Calculated properties

When Sn2Pb3SeTe4 (R-3m) is calculated with RS-DDH, the calculated min. direct gap is 0.491 eV.
When Al2AgLiS4 (I-4) is calculated with DFT-LDA, the calculated min. direct gap is 2.886 eV.
We ran r²SCAN+rVV10+SOC on HgCs2GeSe4 (I-42m) (-2.4% strain applied along the [110] axis) and found that its calculated min. direct gap is 1.960 eV.
When TiNI (P4/nmm) is calculated with rVV10+SOC (remark: doubtful: the gap is so narrow that the bands may be crossed or inverted), the calculated min. direct gap is 0.141 eV.
We ran HSE06 hybrid DFT on NaKBr2 (Fm-3m) and found that its calculated min. direct gap is 4.812 eV.
We ran DD-RSH-CAM on MgBi2HfO6 (R3) and found that its calculated min. direct gap is 5.384 eV.
When ordered Mg0.2Zn0.8Se0.6Te0.4 (R3m) (under biaxial strain of -2% in the (0001) plane) is calculated with RS-DDH+SOC, the calculated min. direct gap is 1.258 eV.
We ran HSE06 hybrid DFT on wurtzite gallium arsenide (P63mc) and found that its calculated min. direct gap is 1.347 eV. When GaAs (sphalerite, F-43m) is measured, the band gap is 1.42 eV (298 K).
We ran MS0 on Ga6InP7 (Imm2) (under biaxial strain of +0.8% in the (001) plane) and found that its calculated min. direct gap is 1.940 eV.
We ran r²SCAN+D3(BJ) on HfSTe (P3m1) (remark: doubtful: the gap is so narrow that the bands may be crossed or inverted) and found that its calculated min. direct gap is 0.793 eV.
We ran EV93 on B2PAs (I-42d) (-1.5% strain applied along the [110] axis) and found that its calculated min. direct gap is 1.451 eV.
We ran DFT (PBEsol) on ZnTiF6 (Fm-3m) (-1.5% biaxial strain in the (001) plane) and found that its calculated min. direct gap is 4.281 eV.
When LuNaSe2 (R-3m) is calculated with mBEEF, the calculated min. direct gap is 3.555 eV.
We ran sX-LDA on ordered InP0.75As0.25 (Pmm2) and found that its calculated min. direct gap is 0.781 eV.
When γ-InSe (R3m) (-2% uniaxial strain along [1-100]) is calculated with DD-RSH-CAM, the calculated min. direct gap is 1.625 eV. As measured, unstrained InSe (rhombohedral, R3m) has a smallest direct gap of 1.35 eV.
When Cs3K2AgSb2 (R-3m) (-4.5% biaxial strain in the (0001) plane) is calculated with TPSSh, the calculated min. direct gap is 2.130 eV, the strain energy Es is 22.04 meV/atom and the average of the two in-plane principal stresses (tension taken as positive) is -1.965 GPa.
When ordered Mg0.25Zn0.75Se0.5Te0.5 (Amm2) is calculated with HSE06 hybrid DFT, the calculated min. direct gap is 2.031 eV and the reciprocal of the direction-averaged inverse hole effective mass is 0.312 mₑ.
We ran HSE06@PBE on B2NP (P-4m2) (ε_biax = +2.4% in the (001) plane, all other strains zero) and found that its calculated min. direct gap is 1.352 eV.
We ran HSE06+D3(BJ) on AsOF (P21) and found that its calculated min. direct gap is 5.803 eV.
When CdPb4S5 (I4) is calculated with DFT (PBEsol), the calculated min. direct gap is 0.846 eV.
We ran N12-SX on Ra2NaO6Br (Fm-3m) and found that its calculated min. direct gap is 2.891 eV.
We ran HSE06 hybrid DFT on pucherite (bismuth vanadate) and found that its calculated min. direct gap is 3.746 eV.
We ran LAK on ordered Sn0.5Ge0.25Si0.25 (C2) (+1.2% strain applied along the [100] axis) (remark: doubtful: the gap is so narrow that the bands may be crossed or inverted) and found that its calculated min. direct gap is 0.121 eV.
We ran DFT (PBEsol) on Na3SbTe3 (R3m) and found that its calculated min. direct gap is 0.572 eV.
We ran HSE06 hybrid DFT on magnesium telluride (MgTe) (P42/mnm) and found that its calculated min. direct gap is 3.278 eV. When MgTe (F-43m) is measured, the band gap is 3.5 eV (quoted in the Experimental column of Table 1).
When ordered Cd0.2Zn0.8S0.6Te0.4 (R3m) (under biaxial strain of -1.5% in the (11-20) plane) is calculated with vdW-DF-C09, the calculated min. direct gap is 0.467 eV.
When BiZnCsF6 (P312) (under biaxial strain of -0.5% in the (10-10) plane) is calculated with GW (G0W0@HSE06), the calculated min. direct gap is 8.174 eV.
When Zn6S5Te (Cm) ([010] axis strained by +2%, remaining dimensions unchanged) is calculated with HSE06 hybrid DFT, the calculated min. direct gap is 1.873 eV, the strain energy Es is 3.097 meV/atom and the uniaxial normal stress (compression negative) is 2.284 GPa.
When KFrCl2 (R-3m) is calculated with TPSS, the calculated min. direct gap is 4.995 eV.
When MoSiGe (P3212) (under biaxial strain of -0.75% in the (0001) plane) is calculated with HISS, the calculated min. direct gap is 1.203 eV, the strain energy Es is 2.118 meV/atom and the average of the two in-plane principal stresses (tension taken as positive) is -3.337 GPa.
When WPtSrO6 (P312) is calculated with r2SCAN meta-GGA, the calculated min. direct gap is 2.283 eV.
When AlB3N4 (P-43m) (+3% uniaxial strain along [111]) is calculated with CAM-B3LYP, the calculated min. direct gap is 8.262 eV.